Computed values

Q: What does DFT-r2SCAN give for cubic KMnCl₃?
A: The hole mass (harmonic mean over directions) is 1.252 m_e and the largest spin moment on one atom is 4.484 μB.
As measured, KMnCl3 (α, Pnma) has an ordered moment of 4.6 μB (for Mn).

Q: What does DFT-r2SCAN give for SrPd₃Li₂ (No. 191)?
A: The density is 6.602 g/cm³, the mean distance to the nearest neighbour is 2.663 Å, the lattice constant a is 5.530 Å, the lattice constant c is 3.996 Å and the mean distance from the Li site to its 6 nearest neighbours is 2.557 Å.

Q: What does DFT-PBEsol give for KNaTa₂O₆ (No. 38) (biaxial ε∥ = +1.5%, (001) plane)?
A: The volume is 12.8 Å³ per atom.

Task: estimate the SCAN result for Mg₂RuCu (No. 123) (biaxial ε∥ = +3%, (110) plane).
Answer: density of states within about 0.2 eV of the Fermi level 0.465 states/eV per atom and mean Fermi velocity 4.487 10⁵ m/s

Q: What does DFT (LDA) give for Cu₄LiAl (No. 12) (under uniaxial strain of -1% in the [001] direction)?
A: The density of states within about 0.2 eV of the Fermi level is 0.291 states/eV per atom.

Q: What does DFT-r2SCAN give for Au₂Pb₃ (No. 194) (biaxial ε∥ = +0.5%, (0001) plane)?
A: The strain normal to the (0001) plane is -0.858 %.

Q: What does DFT-HSE06 give for Sn₄Pb₂STe₅ (No. 156) (under uniaxial strain of +3% in the [11-20] direction) (remark: doubtful: the cells may differ in a second way, such as a distortion that only some of them made, so their differences needn't come from the stated change)?
A: The calculated band gap is 0.47 eV.

Task: estimate the DFT-r2SCAN result for tetragonal YNbO₄ (biaxial ε∥ = +1%, (001) plane) (remark: doubtful).
Answer: hole mass (harmonic mean over directions) 2.153 m_e

Task: estimate the TASK result for wurtzite ZnO (shear strain of +2.25% between the [11-20] and [1-100] directions).
Answer: hole mass (harmonic mean over directions) 0.836 m_e
Measurements on unstrained ZnO (P63mc) find a hole mass of 0.59 m_e (overall value).

Q: What does rev-vdW-DF2 give for CISb (No. 59)?
A: The energy of formation is 1.29 eV per atom.

Q: What does DFT (LDA) give for C₁₇H₂₂O₅S (No. 1) (at a pressure of 1.5 GPa)?
A: The calculated band gap is 2.99 eV.

Q: What does DFT-PBEsol give for Fe₃Sn (No. 194) (constrained to the Fe₃Ga lattice)?
A: The density of states within about 0.2 eV of the Fermi level is 0.747 states/eV per atom, the spin polarisation near the Fermi level is -38.48 %, the largest spin moment on one atom is 2.000 μB, the magnetocrystalline anisotropy (positive for an easy axis) is -0.021 meV/atom, the magnetocrystalline anisotropy per volume (positive for an easy axis) is -0.286 MJ/m³ and the orbital moment of the most magnetic element is 0.048 μB.
As measured, Fe3Sn (P63/mmc) has a magnetic anisotropy constant of -1.23 MJ/m³ (at 2 K, by magnetometry, on a single crystal). As measured, unstrained Fe3Sn (D0_19, P63/mmc) has an ordered moment of 2.27 μB (for Fe, 77 K).

Q: What does DFT-PBEsol give for MoP₂ (No. 12) (under uniaxial strain of -2.4% in the [001] direction)?
A: The volume is 14.2 Å³ per atom.

Q: What does DFT-PBEsol give for Nb2CrFe3 (P63/mmc) (+2.4% uniaxial strain along [0001])?
A: The volume is 12.8 Å³ per atom.

Q: What does WC give for NbWCN (No. 156)?
A: The density of states within about 0.2 eV of the Fermi level is 0.453 states/eV per atom.

Task: estimate the rVV10 result for C₅H₁₀N₂O₅ (No. 15) (at a pressure of 0.5 GPa).
Answer: volume 8.4 Å³ per atom
Measurements on C5H10N2O5 (C2/c) at ambient pressure find a volume of 8.90 Å³/atom (150 K, diffraction).